Au₃Pd₃Mg₂ [Pmmm, orthorhombic] | DFT (r2SCAN) | formation energy: -0.56 eV/atom
CrCs₃F₇ [Pbam, orthorhombic] | r²SCAN+U | formation energy: -2.98 eV/atom
C₁₃H₉N₃O₅ [P2₁, monoclinic] | r²SCAN+rVV10 | formation energy: -0.13 eV/atom
Zn₂CuSr₃ [Pnma, orthorhombic] | DFT (r2SCAN) | formation energy: -0.14 eV/atom
Ta₂CaLi₂O₇ [Cmcm, orthorhombic] | DFT (r2SCAN) | formation energy: -3.04 eV/atom
Mn₃P₄O₁₄ [P1̄, triclinic] | r²SCAN+U | formation energy: -2.32 eV/atom
Na3PdRh3S8 [R-3m] | DFT (r2SCAN) | formation energy: -0.81 eV/atom
Mn₃NbTa₂ [P4/mmm, tetragonal] | DFT (r2SCAN) | formation energy: -0.08 eV/atom
NiCu₂F₈ [P2₁/c, monoclinic] | r²SCAN+U | formation energy: -1.68 eV/atom
KNbO₇Se₂ [Cmc2₁, orthorhombic] | r²SCAN+rVV10 | formation energy: -1.75 eV/atom
Mn5Rh6Sn [Immm] | DFT (r2SCAN) | formation energy: -0.49 eV/atom
Ga₂AgNaCl₈ [P3̄, trigonal] | r²SCAN+rVV10 | formation energy: -1.38 eV/atom
IrRhSr₂ [Amm2, orthorhombic] | DFT (r2SCAN) | formation energy: -0.27 eV/atom
AgSc₂Se [Cmcm, orthorhombic] | DFT (r2SCAN) | formation energy: -1.01 eV/atom
FeMn [P4/nmm, tetragonal] | DFT (r2SCAN) | formation energy: 0.08 eV/atom
Ag13Al2 [P-1] | DFT (r2SCAN) | formation energy: -0.02 eV/atom
CuRu₄Ti₅ [P4/mmm, tetragonal] | DFT (r2SCAN) | formation energy: -0.67 eV/atom
In₂WTi₅ [I4/mmm, tetragonal] | DFT (r2SCAN) | formation energy: -0.19 eV/atom
RhNiMg₂ [P4/mmm, tetragonal] | DFT (r2SCAN) | formation energy: -0.30 eV/atom
Al₇Pt₄La₃ [C2/m, monoclinic] | DFT (r2SCAN) | formation energy: -1.01 eV/atom
GaZn₂Rh₂ [P4/mbm, tetragonal] | DFT (r2SCAN) | formation energy: -0.47 eV/atom
ScTl₂F₅ [C2/c, monoclinic] | DFT (r2SCAN) | formation energy: -3.11 eV/atom
In₈CuCe₂ [P4/mmm, tetragonal] | DFT (r2SCAN) | formation energy: -0.42 eV/atom
Sn₃Y₅ [P6₃/mcm, hexagonal] | DFT (r2SCAN) | formation energy: -0.87 eV/atom [experimental value: formation enthalpy -582.4 kJ/mol (calorimetry)]